Q: What does r²SCAN give for In₃NAsSb in P3m1, No. 156 (+0.5% [11̄00] uniaxial strain)?
A: The unit-cell edge length a is 4.143 Å, the c lattice constant is 10.48 Å, the density is 5.943 g/cm3, the average distance from each atom to its closest neighbor is 2.445 Å, the minimum distance from In to its nearest neighbors is 2.162 Å and the maximum first-shell bond length around indium is 2.741 Å.

Q: What does r²SCAN give for Al₃Zn₂Ag in P2/m, No. 10?
A: The unit-cell edge length a is 3.994 Å, the b is 3.967 Å, the c lattice constant is 6.286 Å, the density is 5.593 g/cm3, the average distance from each atom to its closest neighbor is 2.782 Å and the mean nearest-neighbour (NN) distance of silver for a coordination number of 12 is 2.828 Å.

Q: What does r²SCAN give for Mg2CdZnO4 in P-4m2 (+0.5% uniaxial strain along [001])?
A: The unit-cell edge length a is 3.300 Å, the c lattice constant is 9.419 Å, the density is 4.702 g/cm3, the average distance from each atom to its closest neighbor is 2.002 Å, the minimum distance from O to its nearest neighbors is 1.974 Å and the maximum first-shell bond length around oxygen is 2.188 Å.

Q: What does r²SCAN give for V2WMo in Fm-3m?
A: The unit-cell edge length a is 6.122 Å, the density is 11.05 g/cm3, the average distance from each atom to its closest neighbor is 2.651 Å, the minimum distance from W to its nearest neighbors is 2.651 Å and the maximum first-shell bond length around tungsten is 2.651 Å.

Q: What does r²SCAN give for WBaF₆ in Fm3̄m, No. 225?
A: The unit-cell edge length a is 9.108 Å, the density is 3.826 g/cm3, the average distance from each atom to its closest neighbor is 2.042 Å, the minimum distance from Ba to its nearest neighbors is 2.590 Å and the maximum first-shell bond length around barium is 2.590 Å.

Task: estimate the r²SCAN result for chalcopyrite InCuS₂.
Answer: unit-cell edge length a 5.521 Å, c lattice constant 11.13 Å, density 4.746 g/cm3 and average distance from each atom to its closest neighbor 2.356 Å
In experiments on InCuS2 (I-42d), a = 5.51, c = 11.06 Å (experimental value quoted from Hahn et al.) and the density is 4.75 g/cm³ (chalcopyrite).

Q: What does r²SCAN give for Fr₃At₂IBr₃Cl₃ in Cm, No. 8?
A: The unit-cell edge length a is 17.67 Å, the b is 6.606 Å, the c lattice constant is 8.765 Å, the density is 5.303 g/cm3, the average distance from each atom to its closest neighbor is 2.932 Å and the β angle of the conventional unit cell is 107.0 °.

Q: What does r²SCAN+D3(BJ) give for Sn₂ZrS₄Se₂ in P3m1, No. 156 (+1.5% [112̄0] uniaxial strain)?
A: The unit-cell edge length a is 3.715 Å, the c lattice constant is 17.94 Å, the density is 4.718 g/cm3, the average distance from each atom to its closest neighbor is 2.592 Å, the minimum distance from Se to its nearest neighbors is 2.670 Å and the maximum first-shell bond length around selenium is 2.700 Å.

Q: What does GGA-PBEsol give for Mg₂Ge₄S₃Se₃ in Cm, No. 8?
A: The unit-cell edge length a is 19.90 Å, the b is 3.851 Å, the c lattice constant is 6.679 Å, the density is 4.630 g/cm3, the average distance from each atom to its closest neighbor is 2.673 Å and the β angle of the conventional unit cell is 109.6 °.

Task: estimate the r²SCAN result for Ga₄YSr in I4̄m2, No. 119.
Answer: unit-cell edge length a 4.268 Å, c lattice constant 15.00 Å, density 5.536 g/cm3 and average distance from each atom to its closest neighbor 2.719 Å

Q: What does rev-vdW-DF2 give for 3R-MoS₂?
A: The unit-cell edge length a is 3.171 Å, the c lattice constant is 18.44 Å, the density is 4.964 g/cm3, the average distance from each atom to its closest neighbor is 2.410 Å, the minimum distance from Mo to its nearest neighbors is 2.410 Å and the maximum first-shell bond length around molybdenum is 2.410 Å.
Measurements on it find a = 3.16, c = 18.33 Å (3R) and a density of 5.0098 g/cm³ (3R, single crystal).

Task: estimate the r²SCAN result for Hg2Zn2Se3Te in P-4m2.
Answer: unit-cell edge length a 4.239 Å, c lattice constant 12.14 Å, density 6.824 g/cm3 and average distance from each atom to its closest neighbor 2.573 Å

Q: What does r²SCAN give for In₂AgCa₃ in P4/mmm, No. 123?
A: The unit-cell edge length a is 3.750 Å, the c lattice constant is 11.61 Å, the density is 4.654 g/cm3 and the average distance from each atom to its closest neighbor is 3.263 Å.

Q: What does r²SCAN give for Mo₃Ta₂C₂N₃ in P3m1, No. 156?
A: The unit-cell edge length a is 2.921 Å, the c lattice constant is 14.22 Å, the density is 11.31 g/cm3 and the average distance from each atom to its closest neighbor is 2.184 Å.

Q: What does r²SCAN give for Ir₆TaZr in P4/mmm, No. 123?
A: The unit-cell edge length a is 5.555 Å, the c lattice constant is 3.923 Å, the density is 19.55 g/cm3 and the average distance from each atom to its closest neighbor is 2.745 Å.

Q: What does r²SCAN give for GaSrB₂O₆ in R3̄, No. 148?
A: The unit-cell edge length a is 4.856 Å, the c lattice constant is 16.64 Å, the density is 4.032 g/cm3, the average distance from each atom to its closest neighbor is 1.545 Å and the nearest-neighbor distance averaged over O atoms is 1.367 Å.

Q: What does HSE give for GaAl3AsSb3 in Amm2 (at 4 GPa)?
A: The unit-cell edge length a is 4.195 Å, the b is 8.393 Å, the c lattice constant is 11.85 Å, the density is 4.706 g/cm3, the average distance from each atom to its closest neighbor is 2.525 Å and the minimum distance from Sb to its nearest neighbors is 2.577 Å.

Task: estimate the r²SCAN result for MgRbH₂Cl in P4/mmm, No. 123.
Answer: unit-cell edge length a 4.313 Å, c lattice constant 5.020 Å, density 2.618 g/cm3, average distance from each atom to its closest neighbor 2.406 Å and mean nearest-neighbour (NN) distance of chlorine for a coordination number of 2 2.510 Å

Task: estimate the GGA-PBEsol result for ZrGeO4 in I41/a (at 10 GPa).
Answer: unit-cell edge length a 4.812 Å, c lattice constant 10.35 Å, density 6.315 g/cm3, average distance from each atom to its closest neighbor 1.823 Å, minimum distance from Zr to its nearest neighbors 2.118 Å and maximum first-shell bond length around zirconium 2.216 Å
Experiment gives ZrGeO4 (scheelite type, I41/a) at ambient pressure a = 4.87, c = 10.57 Å.

Q: What does r²SCAN give for ZnCdTe₂ in Pmm2, No. 25?
A: The unit-cell edge length a is 4.462 Å, the b is 4.462 Å, the c lattice constant is 19.16 Å, the density is 5.655 g/cm3 and the average distance from each atom to its closest neighbor is 2.719 Å.

Q: What does GGA-PBEsol give for AlGaInBAs₄ in I4̄, No. 82?
A: The unit-cell edge length a is 5.555 Å, the c lattice constant is 11.01 Å, the density is 5.101 g/cm3, the average distance from each atom to its closest neighbor is 2.262 Å and the nearest-neighbor distance averaged over As atoms is 2.113 Å.

Q: What does HSE give for Zn₂NaRbP₂ in P4mm, No. 99?
A: The unit-cell edge length a is 4.120 Å, the c lattice constant is 8.171 Å, the density is 3.605 g/cm3 and the average distance from each atom to its closest neighbor is 2.721 Å.

Task: estimate the GGA-PBEsol result for MgBa₃O in Pm3̄m, No. 221.
Answer: unit-cell edge length a 5.496 Å, density 4.525 g/cm3 and average distance from each atom to its closest neighbor 2.975 Å

Task: estimate the r²SCAN result for wurtzite ZnS (+0.75% [11̄00] uniaxial strain).
Answer: unit-cell edge length a 3.824 Å, c lattice constant 6.233 Å, density 4.121 g/cm3, average distance from each atom to its closest neighbor 2.335 Å, minimum distance from Zn to its nearest neighbors 2.335 Å and maximum first-shell bond length around zinc 2.338 Å
In experiments on unstrained ZnS (wurtzite 2H, P63mc), the density is 4.09 g/cm³ (X-ray density). In experiments on unstrained ZnS (wurtzite, P63mc), a = 3.814, c = 6.258 Å (298 K).

Task: estimate the r²SCAN result for Li3AgCl4 in R3m (-1% biaxial strain in the (0001) plane).
Answer: unit-cell edge length a 3.874 Å, c lattice constant 39.88 Å, density 2.599 g/cm3, average distance from each atom to its closest neighbor 2.374 Å, minimum distance from Li to its nearest neighbors 2.347 Å and maximum first-shell bond length around lithium 2.381 Å

Task: estimate the r²SCAN+rVV10 result for Sc₂SeTe₂ in R3̄m, No. 166.
Answer: unit-cell edge length a 3.995 Å, c lattice constant 29.79 Å, density 5.130 g/cm3, average distance from each atom to its closest neighbor 2.826 Å, minimum distance from Sc to its nearest neighbors 2.817 Å and maximum first-shell bond length around scandium 2.865 Å

Q: What does r²SCAN give for W₂Ta₃ in I4/mmm, No. 139?
A: The unit-cell edge length a is 3.239 Å, the c lattice constant is 16.23 Å, the density is 17.76 g/cm3 and the average distance from each atom to its closest neighbor is 2.779 Å.

Task: estimate the r²SCAN result for WO₂ in Fm3̄m, No. 225.
Answer: unit-cell edge length a 4.918 Å, density 12.05 g/cm3, average distance from each atom to its closest neighbor 2.130 Å, minimum distance from O to its nearest neighbors 2.130 Å and maximum first-shell bond length around oxygen 2.130 Å
When WO2 (P21/c) is measured, the density is 10.8 g/cm³.

Task: estimate the HSE result for AgYCs₂Br₆ in Fm3̄m, No. 225.
Answer: unit-cell edge length a 11.33 Å, density 4.303 g/cm3 and average distance from each atom to its closest neighbor 3.037 Å

Task: estimate the r²SCAN result for TaNaN₂ in R3̄m, No. 166 (at p = 10 GPa).
Answer: unit-cell edge length a 3.082 Å, c lattice constant 16.29 Å, density 8.622 g/cm3, average distance from each atom to its closest neighbor 2.168 Å, minimum distance from Ta to its nearest neighbors 2.088 Å and maximum first-shell bond length around tantalum 2.088 Å
Experiment gives TaNaN2 (R-3m) at ambient pressure a = 3.139, c = 16.925 Å.

Task: estimate the r²SCAN result for BaMgZrSe4 in P4/nbm (+1.6% biaxial strain in the (001) plane).
Answer: unit-cell edge length a 8.412 Å, c lattice constant 6.625 Å, density 4.029 g/cm3, average distance from each atom to its closest neighbor 2.687 Å, minimum distance from Mg to its nearest neighbors 2.625 Å and maximum first-shell bond length around magnesium 2.625 Å

Q: What does HSE give for Hg₃STe₂ in C2, No. 5 (remark: doubtful: two programs disagree under PBEsol)?
A: The unit-cell edge length a is 7.848 Å and the mean nearest-neighbour (NN) distance of sulfur for a coordination number of 2 is 2.373 Å.